Computed values

Q: What does PBEsol give for ordered Ba2Sn0.5Si0.5O4 (Pm, monoclinic)?
A: The highest zone-centre vibration of the computed cell is 857.3 cm⁻¹.

Q: What does optB88-vdW give for TiTaWAg (P4mm, tetragonal)?
A: The density of states within about 0.2 eV of the Fermi level is 1.016 states/eV per atom and the mean Fermi velocity is 3.261 10⁵ m/s.

Task: estimate the r²SCAN+SOC result for Al4P3Bi (R3m, rhombohedral).
Answer: density of states within about 0.2 eV of the Fermi level 0.092 states/eV per atom

Q: What does evGW@r²SCAN give for BaZrO3 (R-3c, rhombohedral)?
A: The theoretical smallest direct gap is 5.274 eV.
In the lab, BaZrO3 (cubic perovskite, Pm-3m) shows a smallest direct gap of 4.86 eV (UV-visible transmittance).